Crystal & Space group & System & Method & Remark & Volume [Å³/atom] & experimental value \\
\hline
A15 trichromium silicide & - & (110) in-plane biaxial strain of -3.6% & DFT (LDA) & - & 10.4 & unstrained Cr3Si (Pm-3n): volume 11.81 Å³/atom (diffraction) \\
Tl & P63/mmc & - & DFT (LDA) & - & 27.3 & volume 28.04 Å³/atom (5 K, diffraction) \\
TiMn$_2$Ga & Fm$\bar{3}$m, no. 225 & (001) in-plane biaxial strain of -2.4% & DFT-r2SCAN & doubtful & 14.0 & - \\
MnP-type NiSi & Pnma & +3% biaxial strain in the (001) plane & PET-OMat-S (machine-learned potential) & - & 12.4 & unstrained NiSi (Pnma): volume 12.10 Å³/atom (diffraction) \\
ordered Ge$_{0.5}$Si$_{0.5}$C & P$\bar{4}$m2, no. 115 & (001) in-plane biaxial strain of +1.2% & DFT-PBEsol & - & 11.3 & - \\
Pt$_3$Pd$_3$Ge$_2$Si & Amm2, no. 38 & - & DFT-PBEsol & - & 14.6 & - \\
Ag$_2$CdGeS$_4$ & I$\bar{4}$2m, no. 121 & - & DFT (LDA) & - & 21.7 & - \\
LuCoBN & P4/nmm & - & r²SCAN+rVV10 & - & 10.6 & - \\